Comparing methods with experiment: lattice constant a

K2ReF6 (P-3m1). Calculations give 5.841 Å with PBEsol. In the lab it is 5.86 Å (trigonal), 5.879 Å (diffraction) and 5.834 Å (single crystal, 100 K, single-crystal X-ray diffraction).

Cs2MoCl6 (Fm-3m). Calculations give 10.18 Å with PBEsol. Measurements give 10.27 Å (powder) and 10.212 Å (single crystal, 293 K, single-crystal X-ray diffraction).

Sr2CuFeO3S (P4/nmm). Calculations give 3.844 Å with PBEsol and 3.9 Å with r²SCAN. Experiment gives 3.902 Å (300 K, synchrotron powder X-ray diffraction).

pyrochlore Y2Ti2O7 (Fd-3m). Calculations give 10.16 Å with PBE, 10.07 Å with r2SCAN+D4, 10.17 Å with LAK, 10.05 Å with PBEsol and 10.22 Å with revPBE. Experiment gives 10.09 Å (pyrochlore, X-ray diffraction), 10.095 Å (pyrochlore, X-ray diffraction), 10.097 Å (303 K, powder XRD) and 10.099 Å (293 K, diffraction).

21H-SiC. Calculations give 3.074 Å with HSE06 and 3.079 Å with r²SCAN. Experiment gives 3.073 Å (α, 19-layer), 3.08 Å (19H) and 3.079 Å (19H).

Cu4O3 (I41/amd). Calculations give 5.837 Å with PBE0, 5.804 Å with PBEsol, 5.803 Å with r²SCAN, 5.797 Å with revPBE+D3 and 5.84 Å with HSE06. In the lab it is 5.837 Å (paramelaconite).

3R-Ta2CS2 (R-3m). Calculations give 3.273 Å with r2SCAN+D3(BJ) and 3.258 Å with PBE+D3(BJ). Measurements give 3.276 Å (tetradymite type, high-temperature phase).

CsFeF3 (Pm-3m). Calculations give 4.246 Å with r²SCAN. In the lab it is 4.283 Å (3C perovskite, X-ray diffraction).

Ta3Se12I (P4/mnc). Calculations give 9.385 Å with PBEsol. In the lab it is 9.477 Å and 9.47 Å (single crystal, 300 K, single-crystal X-ray diffraction).

HgCrF6 (R-3). Calculations give 5.125 Å with r²SCAN. Experiment gives 5.128 Å.

β-BBO (BaB2O4). Calculations give 12.57 Å with r²SCAN. Measurements give 12.532 Å (β) and 12.576 Å (98 K, diffraction).

Tb3Ni6Ga2 (Im-3m). Calculations give 8.899 Å with PBE. In the lab it is 8.894 Å (Ce3Ni6Si2 type).

D019 Ti3Sn (P63/mmc). Calculations give 5.89 Å with r²SCAN, 5.838 Å with PBEsol and 5.912 Å with PBE. Experiment gives 5.916 Å (D0_19, Ni3Sn type), 5.93 Å (DO19) and 5.921 Å (D0_19).

cubic perovskite BaRuO3 (Pm-3m). Calculations give 4.025 Å with r²SCAN, 3.975 Å with PBEsol and 4.044 Å with PBE. Measurements give 4.006 Å (powder X-ray diffraction).

ThCr2Si2-type NpCo2Si2. Calculations give 3.777 Å with PBEsol. In the lab it is 3.877 Å (ThCr2Si2 type).

γ′-Ni3Ga. Calculations give 3.539 Å with r²SCAN, 3.585 Å with PBE and 3.529 Å with PBEsol. Measurements give 3.576 Å (Cu3Au type), 3.582 Å (ordered Cu3Au type) and 3.585 Å (AuCu3 type).